Simulation summary

1. rhombohedral ScBi2TiO6 [R3, no. 146]: DFT-PBE ρ 7.591 g/cm^3, mean distance to the closest neighbouring atom 2.089 angstrom, unit-cell edge length a 5.806 angstrom, cell length c 13.64 angstrom, average Ti-site bond length (6 nearest neighbors) 2.052 angstrom
2. cubic PbCaZrSnO6 [F-43m, no. 216]: DFT-PBE ρ 6.534 g/cm^3, mean distance to the closest neighbouring atom 2.230 angstrom, unit-cell edge length a 8.254 angstrom, average Sn-site bond length (6 nearest neighbors) 2.055 angstrom
3. monoclinic ordered Sc0.4Ga0.2Al0.4N [C2/m, no. 12]: DFT-PBE ρ 4.720 g/cm^3, mean distance to the closest neighbouring atom 2.077 angstrom, unit-cell edge length a 10.15 angstrom, b-axis lattice constant 3.059 angstrom, cell length c 7.429 angstrom, conventional unit-cell parameter β 120.0 degrees
4. tetragonal Li2PbNSb [P4/mmm, no. 123]: DFT-PBE ρ 6.479 g/cm^3, mean distance to the closest neighbouring atom 2.411 angstrom, unit-cell edge length a 4.384 angstrom, cell length c 4.759 angstrom, average Sb-site bond length (12 nearest neighbors) 3.190 angstrom
5. tetragonal ordered Ti0.5Hf0.5 [P4/mmm, no. 123]: DFT-PBEsol ρ 9.812 g/cm^3, mean distance to the closest neighbouring atom 2.984 angstrom, unit-cell edge length a 3.045 angstrom, cell length c 4.131 angstrom, shortest interatomic distance involving Ti 2.984 angstrom
6. tetragonal RuFe2Pt [P4/mmm, no. 123]: DFT-PBE (remark: not the ground state) ρ 12.35 g/cm^3, mean distance to the closest neighbouring atom 2.593 angstrom, unit-cell edge length a 3.036 angstrom, cell length c 5.947 angstrom, average Pt-site bond length (14 nearest neighbors) 2.807 angstrom
7. AuCu3-type ScIn3 [Pm-3m]: DFT-PBEsol ρ 7.323 g/cm^3, mean distance to the closest neighbouring atom 3.149 angstrom, unit-cell edge length a 4.453 angstrom, average Sc-site bond length (12 nearest neighbors) 3.149 angstrom [experiment: a = 4.477 Å (Cu3Au type)]
8. trigonal ordered GeS1.5Se0.5 [P3m1, no. 156]: PBE+D3(BJ) ρ 4.441 g/cm^3, mean distance to the closest neighbouring atom 2.446 angstrom, unit-cell edge length a 3.455 angstrom, cell length c 11.59 angstrom, average Ge-site bond length (6 nearest neighbors) 2.455 angstrom
9. rock-salt InN [Fm-3m, no. 225]: PBE+D3(BJ) ρ 8.400 g/cm^3, mean distance to the closest neighbouring atom 2.335 angstrom, unit-cell edge length a 4.670 angstrom, shortest interatomic distance involving In 2.335 angstrom [experiment: InN (wurtzite, P63mc): density = 6810 kg/m³ (300 K)]
10. tetragonal ordered Sr0.5Ca0.5HfO3 [I-42m, no. 121]: DFT-PBE ρ 7.093 g/cm^3, mean distance to the closest neighbouring atom 2.179 angstrom, unit-cell edge length a 5.722 angstrom, cell length c 8.303 angstrom, average Hf-site bond length (6 nearest neighbors) 2.088 angstrom
11. triclinic ordered ZnS0.5Se0.25Te0.25 [P1, no. 1], P1-ordered, unlike-pair fraction 58%: DFT-PBE ρ 4.761 g/cm^3, mean distance to the closest neighbouring atom 2.414 angstrom, unit-cell edge length a 6.986 angstrom, b-axis lattice constant 8.066 angstrom, cell length c 8.067 angstrom
12. cubic K3SbTe4 [I-43m, no. 217]: DFT-PBEsol ρ 4.198 g/cm^3, mean distance to the closest neighbouring atom 3.013 angstrom, unit-cell edge length a 8.401 angstrom, average distance from the Te site to the atoms in its nearest-neighbour shell 2.754 angstrom
13. InTe [C2/m]: PBE+D3(BJ) ρ 6.609 g/cm^3, mean distance to the closest neighbouring atom 2.878 angstrom, unit-cell edge length a 12.38 angstrom, b-axis lattice constant 4.454 angstrom, cell length c 4.705 angstrom, conventional unit-cell parameter β 110.1 degrees [experiment: InTe (tetragonal, I4/mcm): density = 6.29 g/cm³]
14. cubic ScZn3Ag4 [Im-3m, no. 229]: DFT-PBE ρ 8.061 g/cm^3, mean distance to the closest neighbouring atom 2.823 angstrom, unit-cell edge length a 6.519 angstrom, average Zn-site bond length (8 nearest neighbors) 2.823 angstrom
15. cubic Cs2AgSbCl6, -1% biaxial strain parallel to (110): DFT-PBEsol ρ 4.023 g/cm^3, mean distance to the closest neighbouring atom 2.838 angstrom, minimum first-shell distance around Cs 3.698 angstrom, maximum first-shell Cs–neighbour separation r_max 3.778 angstrom, strain component in the direction normal to (110) 1.128 %
16. hexagonal AgCuSn2 [P-6m2, no. 187]: DFT-PBE ρ 7.880 g/cm^3, mean distance to the closest neighbouring atom 2.693 angstrom, unit-cell edge length a 4.297 angstrom, cell length c 10.77 angstrom, average Ag-site bond length (8 nearest neighbors) 2.861 angstrom
17. trigonal ordered Mg0.5Zn0.5S0.5Se0.5 [P3m1, no. 156]: DFT-PBEsol ρ 3.708 g/cm^3, mean distance to the closest neighbouring atom 2.419 angstrom, unit-cell edge length a 3.973 angstrom, cell length c 6.576 angstrom, average Mg-site bond length (4 nearest neighbors) 2.489 angstrom
18. hexagonal YAlSe3 [P6_3/mmc, no. 194]: DFT-PBEsol ρ 4.663 g/cm^3, mean distance to the closest neighbouring atom 2.574 angstrom, unit-cell edge length a 4.265 angstrom, cell length c 15.95 angstrom, shortest interatomic distance involving Al 2.462 angstrom
19. tetragonal In2GaAs3 [I-4m2, no. 119]: DFT-PBEsol ρ 5.507 g/cm^3, mean distance to the closest neighbouring atom 2.555 angstrom, unit-cell edge length a 4.204 angstrom, cell length c 17.88 angstrom, average As-site bond length (4 nearest neighbors) 2.578 angstrom
20. tetragonal Mn6AuAlC2 [P4/mmm, no. 123]: DFT-PBEsol ρ 8.632 g/cm^3, mean distance to the closest neighbouring atom 2.056 angstrom, unit-cell edge length a 3.797 angstrom, cell length c 7.705 angstrom, average Au-site bond length (12 nearest neighbors) 2.765 angstrom
21. ScMn2SbO6 [R3]: DFT-PBE (remark: not the ground state) ρ 5.197 g/cm^3, mean distance to the closest neighbouring atom 2.042 angstrom, unit-cell edge length a 5.386 angstrom, cell length c 14.21 angstrom, average Sc-site bond length (6 nearest neighbors) 2.139 angstrom [experiment: a = 5.342, c = 14.06 Å (powder, 300 K, combined neutron and X-ray Rietveld refinement)]
22. monoclinic VNi3GeSi3 [Pm, no. 6]: DFT-PBE ρ 6.163 g/cm^3, mean distance to the closest neighbouring atom 2.359 angstrom, unit-cell edge length a 5.669 angstrom, b-axis lattice constant 2.929 angstrom, cell length c 6.231 angstrom, conventional unit-cell parameter β 90.50 degrees
23. VN [F-43m]: DFT (LDA) ρ 5.240 g/cm^3, mean distance to the closest neighbouring atom 1.884 angstrom, unit-cell edge length a 4.350 angstrom, average V-site bond length (4 nearest neighbors) 1.884 angstrom [experiment: VN (NaCl type, Fm-3m): density = 6.102 g/cm³ (X-ray density)]
24. rhombohedral Co3Fe [R-3m, no. 166]: DFT-PBEsol ρ 9.125 g/cm^3, mean distance to the closest neighbouring atom 2.450 angstrom, unit-cell edge length a 2.465 angstrom, cell length c 24.14 angstrom, average Co-site bond length (12 nearest neighbors) 2.461 angstrom
25. MoC [P63/mmc]: DFT (LDA) ρ 8.831 g/cm^3, mean distance to the closest neighbouring atom 2.183 angstrom, unit-cell edge length a 2.877 angstrom, cell length c 5.662 angstrom, average C-site bond length (6 nearest neighbors) 2.183 angstrom [experiment: MoC (phase not stated): density = 8.48 g/cm³ (pycnometry)]
26. rock-salt TiN [Fm-3m, no. 225]: DFT-r2SCAN ρ 5.393 g/cm^3, mean distance to the closest neighbouring atom 2.120 angstrom, unit-cell edge length a 4.240 angstrom, average Ti-site bond length (6 nearest neighbors) 2.120 angstrom [experiment: density = 5.44 g/cm³ (NaCl type), a = 4.23 Å]
27. TiGeO4 [R-3m]: DFT-r2SCAN ρ 2.257 g/cm^3, mean distance to the closest neighbouring atom 1.748 angstrom, unit-cell edge length a 5.782 angstrom, cell length c 28.14 angstrom, average Ti-site bond length (4 nearest neighbors) 1.802 angstrom
28. orthorhombic ordered GaP0.5As0.5 [Pmn2_1, no. 31]: DFT-r2SCAN ρ 4.748 g/cm^3, mean distance to the closest neighbouring atom 2.381 angstrom, unit-cell edge length a 3.932 angstrom, b-axis lattice constant 7.867 angstrom, cell length c 5.548 angstrom, average Ga-site bond length (4 nearest neighbors) 2.407 angstrom
29. orthorhombic TiMoSi4 [Amm2, no. 38]: DFT-PBEsol ρ 5.127 g/cm^3, mean distance to the closest neighbouring atom 2.489 angstrom, unit-cell edge length a 3.575 angstrom, b-axis lattice constant 3.459 angstrom, cell length c 13.42 angstrom, average Mo-site bond length (10 nearest neighbors) 2.654 angstrom
30. cubic HfNbCl6 [Fm-3m, no. 225]: DFT-PBEsol ρ 3.511 g/cm^3, mean distance to the closest neighbouring atom 2.425 angstrom, unit-cell edge length a 9.711 angstrom, average Hf-site bond length (6 nearest neighbors) 2.432 angstrom
31. cubic BeNi [Pm-3m, no. 221]: DFT-PBEsol ρ 6.519 g/cm^3, mean distance to the closest neighbouring atom 2.238 angstrom, unit-cell edge length a 2.584 angstrom, average Ni-site bond length (8 nearest neighbors) 2.238 angstrom [experiment: density = 6.252 g/cm³ (X-ray density), a = 2.6 Å (CsCl type)]
32. WSn3S3Se5 [P3m1]: rev-vdW-DF2 ρ 6.034 g/cm^3, mean distance to the closest neighbouring atom 2.624 angstrom, unit-cell edge length a 3.687 angstrom, cell length c 24.10 angstrom, average W-site bond length (6 nearest neighbors) 2.557 angstrom